Calculated properties

Compound	Space group	Case	Functional	Remark	V/N [Å³/atom]	experiment
GaInSc$_{2}$O$_{6}$	Cm, No. 8	-	GGA-PBE	-	12.2	-
In$_{8}$Ni$_{4}$Y	I4/mmm, No. 139	-	GGA-PBE	-	19.1	-
InSc$_{3}$O$_{6}$	R3, No. 146	uniaxial strain ε = -3.6% along [0001]	GGA-PBE	-	12.1	-
Ta$_{2}$RuFePb$_{4}$O$_{12}$	I4/mmm, No. 139	uniaxial strain ε = -2% along [100]	MACE-MPA-0 (machine-learned potential)	-	13.2	-
CrMo$_{3}$N$_{4}$	P2/m, No. 10	+3% (001) biaxial strain	GGA-PBE	doubtful	10.1	-
InAuCs$_{2}$I$_{6}$	P4/mmm, No. 123	-	MACE-MPA-0 (machine-learned potential)	-	43.9	-
Pb2SbCl	P3m1	-	GGA-PBE	-	37.7	-
GaIn$_{4}$AsSb$_{4}$	R$\bar{3}$m, No. 166	2 GPa	r²SCAN	-	25.4	-
HfSSe	P21/m	-	PBE+D3(BJ)	-	23.0	-
WSeTe	P6$_{3}$mc, No. 186	-	PBE+D3(BJ)	-	21.9	-
Al$_{5}$PAs$_{4}$	R3m, No. 160	+3% (0001) biaxial strain	GFN1-xTB (tight binding)	-	22.5	-
InAg	Imma, No. 74	-	vdW-DF-C09	-	20.5	-
t-Se	-	-	GGA-PBEsol	doubtful: it relaxed to a cell whose proportions differ from the given one's by over 8%	24.0	volume = 26.10 Å³/atom (diffraction)
PbSnSe2	Pmm2	-	LAK	doubtful: it relaxed to a cell whose proportions differ from the given one's by over 8%	31.7	-
AlSc$_{3}$N$_{4}$	Cmmm, No. 65	-	DFT-LDA	-	10.2	-
AlAuO$_{2}$	P3m1, No. 156	-	MACE-MPA-0 (machine-learned potential)	-	13.6	-